Computed values

crystal, symmetry, system, functional, volume per atom [Å³/atom], expt.
Ni2RhSi6, I4/mmm, -, r2SCAN meta-GGA, 13.6, -
NiIr3Si4, R3, no spin, r2SCAN meta-GGA, 12.8, -
YHf2Zr10C8O8, C2/m, -, r2SCAN meta-GGA, 13.9, -
PbSnO4, Cmmm, -, r2SCAN meta-GGA, 13.1, -
lithium orthovanadate, I-42m, -, r2SCAN+rVV10, 10.4, Li3VO4 (Pmn21): volume 10.65 Å³/atom (diffraction)
KBa3Hf3O8F3, P4/nmm, no spin, r2SCAN+rVV10, 14.9, -
LaNi2Al3, Cmcm, -, r2SCAN meta-GGA, 16.8, volume 17.06 Å³/atom (diffraction)
Cu16Zn8ThGe7S32, Cm, -, B3LYP, 20.1, -
Ti2Rh3GeSb3, P3m1, -, DFT (PBEsol), 18.9, -
Gd2MgHfO6, Ibca, -, r2SCAN meta-GGA, 13.8, -
ordered TbSe0.5S0.5, R3m, -, r2SCAN meta-GGA, 22.8, -
LaBi12Sc11O36, P1, -, r2SCAN meta-GGA, 13.9, -